First-principles data

r2SCAN run on inverse Heusler Fe2CoSi finished: density = 7.651 g/cm³, mean distance to the nearest neighbour = 2.410 Å, lattice constant a = 5.567 Å, mean distance from Si to its 8 nearest neighbours = 2.410 Å [measured: a = 5.64 Å (polycrystal, 295 K, powder X-ray diffraction)]
r2SCAN+D3(BJ) run on ZnSnO3, two-dimensional crystal, bilayer, parallel stacking, O over Zn finished: lattice constant a = 3.254 Å, mean distance to the nearest neighbour = 2.017 Å, height between the outermost atoms = 11.14 Å, spacing of the two layers' centres = 6.820 Å
revM11 run on NaScS2 (P3m1) finished: median energy of the optical transitions = 12.23 eV
r2SCAN+rVV10 run on ScRuGa (Imma) finished: volume = 16.2 Å³ per atom
HSE06 run on Mo2AsP (Pmm2), 1 + 1 superlattice finished: theoretical band gap = 0.00 eV
r2SCAN run on K2ScInO4 (P-6m2), (2+2) SL finished: volume = 14.1 Å³ per atom
PBEsol run on Ti2Fe4AlGa (P4/mmm), (1+1) SL finished: density of states within about 0.4 eV of the Fermi level = 1.109 states/eV per atom, spin polarisation near the Fermi level = -32.45 %, largest spin moment on one atom = 0.355 μB
PBEsol run on NaAgCd2In2S6 (Pc), 2 + 2 superlattice finished: volume = 25.0 Å³ per atom
PET-MAD-S 1.6+D3(BJ) (machine-learned potential) run on SrZnPF (P4/nmm) finished: volume = 17.8 Å³ per atom [measured: volume = 18.31 Å³/atom (diffraction)]
PBEsol run on Pd2In3Ga (Pn-3m) (remark: doubtful) finished: density of states within about 0.4 eV of the Fermi level = 0.338 states/eV per atom
r2SCAN run on HfTiIr2 (Pmmm), (3+3) SL finished: volume = 16.1 Å³ per atom
HSE06 run on CsSrSb (P4/nmm) finished: energy of formation = -0.91 eV per atom
sX-LDA run on Nb6GeSb (Pm-3), 1 + 1 superlattice finished: theoretical band gap = 0.00 eV
r2SCAN run on Hf2Ta2WRu (Pmm2), 2 + 2 superlattice finished: density = 15.62 g/cm³, mean distance to the nearest neighbour = 2.779 Å, lattice constant a = 3.244 Å, lattice constant b = 10.09 Å, lattice constant c = 6.522 Å, mean distance from Ta to its 14 nearest neighbours = 3.035 Å
r2SCAN run on ScTiGa (P4/nmm) finished: volume = 19.2 Å³ per atom
TASK run on Sr4CaCdN2Bi2 (P4/mmm), (1+1) SL finished: hole mass (harmonic mean over directions) = 0.226 m_e